Simulation summary

* SnPt5Sb (P4/mmm), P = 6 GPa: LDA calculated band gap E_g 0.00 eV
* MoNbS2Se2 (R3m): r²SCAN+D3(BJ) density of electronic states g(E) within roughly 0.2 eV on either side of the Fermi level 0.465 states/eV per atom
* Ni3La2 (Cmce): PBEsol density of electronic states g(E) within roughly 0.2 eV on either side of the Fermi level 0.845 states/eV per atom
* Sc2MgN (P63/mmc), -3% biaxial strain parallel to (0001): MS1 density of electronic states g(E) within roughly 0.2 eV on either side of the Fermi level 0.890 states/eV per atom
* Al3Ni3Si (R-3m): PBEsol incompressibility 160 GPa
* zirconium digermanide (P6222): rSCAN average volume per atom 18.0 Å³/atom [measured: ZrGe2 (Cmcm): volume = 17.78 Å³/atom (diffraction)]
* Pt3YbB2 (P6/mmm): HSE06 density of electronic states g(E) within roughly 0.2 eV on either side of the Fermi level 0.197 states/eV per atom
* MnFe4Pt3 (Pmm2): HSE06 (remark: not the ground state; doubtful: the cell isn't fully relaxed) density of electronic states g(E) within roughly 0.2 eV on either side of the Fermi level 0.266 states/eV per atom, DOS spin polarization near E_F -16.54 %, largest local magnetic moment (spin contribution) 4.098 μ_B
* Mg4Nb2O9 (P321), P321 order with 8% unlike pairs: PBEsol average volume per atom 10.8 Å³/atom [measured: Mg4Nb2O9 (P-3c1): volume = 10.79 Å³/atom (diffraction)]
* Ag2ZnSiTe3S (P1): TASK average electron effective mass 0.20 m₀
* In3N2Sb (P31m): HSE06 density of electronic states g(E) within roughly 0.4 eV on either side of the Fermi level 0.153 states/eV per atom
* InCdAu6Sc8 (C2/m): r2SCAN avg. NN distance at the Cd site (14 neighbors) 3.136 Å